Calculated properties

At the DFT-LDA level, H_i[0] in tetragonal WO3 (space group P4/nmm, tetragonal) (under -0.8% of biaxial strain in the (001) plane, 32-atom cell) shows a calculated widest gap in the density of states around EF of 0.323 eV and a calculated ε(lowest unoccupied) − ε(highest occupied) of 0.000 eV. When undoped WO3 (P21/c) is measured, the band gap is 2.8 eV (approximate).

According to DFT-LDA, face-centered cubic Ti has an electronic DOS in a window of about ±0.2 eV centered on the Fermi energy of 1.671 states/eV per atom and a Fermi velocity averaged over the Fermi surface of 3.583 10⁵ m/s.

At the GGA-PBEsol level, Sb_As in BaCu2PAs (space group I4mm, tetragonal) (1 in 5) shows an a-axis lattice constant of 4.118 Å, a length of lattice vector c of 11.58 Å, an average nearest-neighbor distance at the 4-coordinate dopant site of 2.622 Å and a ΔV_atom/V_atom of 1.733 %.

At the r2SCAN+rVV10 level, Re_i[0] in TaMo2ReS8 (space group Pmm2, orthorhombic) (24-atom cell, from the pure elements) shows an E_f of 4.45 eV.

At the r²SCAN level, the Ru2PtNi(110) surface (space group P4mm, tetragonal) (7.6 Å film) shows a workfunction of 5.11 eV.

At the HSEsol level, Hf2ZrTiO8 (space group I-42m) shows a calculated widest gap in the density of states around EF of 5.017 eV and a calculated ε(lowest unoccupied) − ε(highest occupied) of 5.017 eV.

At the GGA-PBEsol level, the LaNiBN(001) surface (space group P4/nmm, tetragonal) (22.4 Å film) shows an electronic DOS in a window of about ±0.2 eV centered on the Fermi energy of 0.454 states/eV per atom.

According to GGA-PBE, the (111) surface of Au3Cu (space group Pm-3m) (6.9 Å film) (remark: doubtful: the k-mesh, or the interpolation on it, may be too coarse) has a workfunction of 5.24 eV.

According to PBE0, As substituting for Se in Hg3SeTe2 (space group I-4m2) (1 in 5) (remark: doubtful) has a net μ_spin per cell of 2.998 Bohr magnetons.

At the HSE level, the (11-20) surface of MgCdSe2 (space group R3m) (6.4 Å film) shows a calculated direct band gap of 2.951 eV.

According to WC, the (001) surface of rock-salt ZrN (space group Fm-3m) (15.9 Å film) has a calculated bandgap energy of 0.00 eV. When bulk ZrN (Fm-3m) is measured, the band gap is 0 eV (a metal, no gap).

According to HSE06@PBE, the (11-20) surface of CuPt-ordered GaAlAs2 (space group R3m) (18.0 Å film) has an ionization energy of 5.48 eV.

According to GGA-PBEsol, ThCd2 (space group P6/mmm, hexagonal) has a formation energy per atom of -0.20 eV/atom.

At the GGA-PBE level, the (001) surface of ScAlO3 (space group C2/m) (17.3 Å film) shows an electron affinity of 3.00 eV.

According to PET-OMat-S (machine-learned potential), Ti3Zr2N5 (space group C2/m, monoclinic) has a V/N of 10.7 A^3/atom.

At the GGA-PBEsol level, a (0001) slab of Pt2Ni (about 13 Å thick ({111} on the underlying cubic axes), with Ir for the outermost Pt) (remark: doubtful) shows a net magnetic moment μ of 0.47 μB per atom.

At the vdW-DF-C09 level, Te_Cd[0] in Cd3Zn3TeS2Se3 (space group P31m, trigonal) (36-atom cell, from the pure elements) (remark: doubtful: it includes the strain energy of another functional's geometry) shows an E_f of 2.59 eV.

At the rev-vdW-DF2 level, PdSeS (space group Pca21, orthorhombic) (remark: doubtful) shows a cell parameter along the b axis of 7.393 Å.

At the GGA-PBE level, Cd_Ga (site 2 of 2) in GaAl2N3 (space group P3m1, trigonal) (1 in 8) shows a calculated widest gap in the density of states around EF of 2.371 eV and a calculated ε(lowest unoccupied) − ε(highest occupied) of 0.000 eV. As measured, GaAl2N3 (alloy, P63mc) has a band gap of 4.87 eV (film, optical transmittance and reflectance).

According to DFT-LDA, MoNi3 (space group Pmmn) has an a-axis lattice constant of 4.141 Å, a cell parameter along the b axis of 4.918 Å, a length of lattice vector c of 4.364 Å, a density of 10.16 g cm⁻³, an avg. NN distance rNN of 2.452 Å and a closest atom–atom distance of 2.444 Å. In experiments on it, a = 4.228, b = 5.064, c = 4.448 Å (diffraction, on the paper's own axes).

At the rev-vdW-DF2 level, the IrAgSi2(100) surface (space group Pmn21, orthorhombic) (5.4 Å film) shows a workfunction of 4.62 eV.

At the PBE+D3(BJ) level, a two-dimensional crystal of MoSeTe (space group R3m, rhombohedral) (3 layers) (remark: doubtful) shows an ionization energy of 5.35 eV.

According to GGA-PBEsol, beta-SbO2 (space group C2/c) has a V/N of 12.8 A^3/atom. In experiments on it, the volume is 12.66 Å³/atom (diffraction).

At the PBE+D3 level, Bi4AsTe4Br (space group C2/m, monoclinic) (remark: doubtful: it includes the strain energy of another functional's geometry) shows a formation energy per atom of -0.23 eV/atom.